According to PET-MAD-S 1.6 (machine-learned potential), AlGaInN3 (I4mm, tetragonal) has a mean atomic volume of 10.9 Å^3/atom.

According to PBEsol, TiHfCSi (Pm, monoclinic) (biaxial ε∥ = +2%, (100) plane) has a mean atomic volume of 14.2 Å^3/atom.

At the HSE06 level, TiSnBa2O6 (Fm-3m, cubic) (uniaxial strain ∥ [110]: -4.5%) shows a mean atomic volume of 13.0 Å^3/atom.

At the PBEsol level, Al2TiLa3O9 (P-3m1, trigonal) (biaxial ε∥ = +1.5%, (11-20) plane) shows a mean atomic volume of 11.3 Å^3/atom.

At the optB86b-vdW level, BiTh (P63/mmc, hexagonal) shows a mean atomic volume of 34.5 Å^3/atom.

At the r2SCAN level, Ga2AlN3 (P3m1) (+1% biaxial strain in the (0001) plane) shows a mean atomic volume of 11.3 Å^3/atom.

According to LAK, Bi2PS2 (C2/m, monoclinic) has a mean atomic volume of 27.5 Å^3/atom.

According to PET-OMat-S (machine-learned potential), InAlCdS2Te2 (C2, monoclinic) has a mean atomic volume of 30.4 Å^3/atom.

At the PET-OMat-S (machine-learned potential) level, HgCd2PbSe4 (Fmm2, orthorhombic) shows a mean atomic volume of 32.6 Å^3/atom.

According to MEAM (force field), MnFe2 (C2/m, monoclinic) (uniaxial strain ∥ [010]: -1.5%) has a mean atomic volume of 12.0 Å^3/atom.

At the rVV10 level, NiTeBr (R3m) shows a mean atomic volume of 23.6 Å^3/atom.

According to r2SCAN, CrNa6S4 (P63mc, hexagonal) has a mean atomic volume of 21.7 Å^3/atom.

According to MEAM (force field), Pd3Co (R-3m, rhombohedral) (at 5 gigapascals) has a mean atomic volume of 13.6 Å^3/atom.

At the rMS-RPBEl level, CoRhCl6 (R-3) (at 6 GPa) (remark: doubtful) shows a mean atomic volume of 18.9 Å^3/atom.

At the MACE-MPA-0 (machine-learned potential) level, B20 ruthenium monosilicide (biaxial ε∥ = +1.5%, (111) plane) shows a mean atomic volume of 13.5 Å^3/atom.

At the r2SCAN+D3(BJ) level, V2Pt2S6TeSe (P1) (no spin) shows a mean atomic volume of 19.5 Å^3/atom.

According to PET-OMAD-S (machine-learned potential), Al7Sb5As2 (R3m, rhombohedral) (biaxial ε∥ = -2%, (0001) plane) has a mean atomic volume of 26.5 Å^3/atom.

At the LDA level, ordered Ga2Te0.5Se2.5 (C2, monoclinic) shows a mean atomic volume of 21.7 Å^3/atom.

According to r2SCAN, PdTcO4 (P21/c, monoclinic) has a mean atomic volume of 10.9 Å^3/atom.

According to PET-MAD-S 1.6 (machine-learned potential), TiBeCdSe4 (I-4, tetragonal) has a mean atomic volume of 25.4 Å^3/atom.

According to HSE06+D3, C5H8Se3 (C2/c, monoclinic) has a mean atomic volume of 13.5 Å^3/atom.

According to r2SCAN, HfSrN2O8 (P-3, trigonal) has a mean atomic volume of 11.4 Å^3/atom.

At the r2SCAN level, SnNiCu2 (R3m, rhombohedral) (at 7.5 gigapascals) shows a mean atomic volume of 12.9 Å^3/atom. Experiment gives SnNiCu2 (Fm-3m) at ambient pressure a volume of 13.26 Å³/atom (diffraction).

At the PBEsol level, Rh3TiZr2 (Immm, orthorhombic) shows a mean atomic volume of 16.7 Å^3/atom.

According to r2SCAN, InAl2As3 (Cm) (Imm2 order) has a mean atomic volume of 24.5 Å^3/atom.

At the HSE06 level, Ga2Ru8TaZr5 (P2/m, monoclinic) shows a mean atomic volume of 16.0 Å^3/atom.

At the rVV10 level, C22H4F8O2 (P-1) shows a mean atomic volume of 10.5 Å^3/atom. Experiment gives it a volume of 11.08 Å³/atom (296 K, diffraction).

According to SCAN+rVV10, Ca2ScNbO6 (Fm-3m) has a mean atomic volume of 12.7 Å^3/atom.

According to r2SCAN, Ni4PdIrGe4Si2 (I4mm, tetragonal) (biaxial ε∥ = +1.6%, (100) plane) has a mean atomic volume of 14.0 Å^3/atom.

At the GFN1-xTB (tight binding) level, rhombohedral bismuth(III) selenide (R-3m, rhombohedral) (uniaxial strain ∥ [11-20]: +1%) shows a mean atomic volume of 25.8 Å^3/atom. When unstrained Bi2Se3 (R-3m) is measured, the volume is 28.38 Å³/atom (diffraction).

At the HSE06 level, Sc2LiAgSe4 (Ima2) shows a mean atomic volume of 21.5 Å^3/atom.

According to PBEsol, Bi2Pb7 (P-31m, trigonal) has a mean atomic volume of 30.1 Å^3/atom.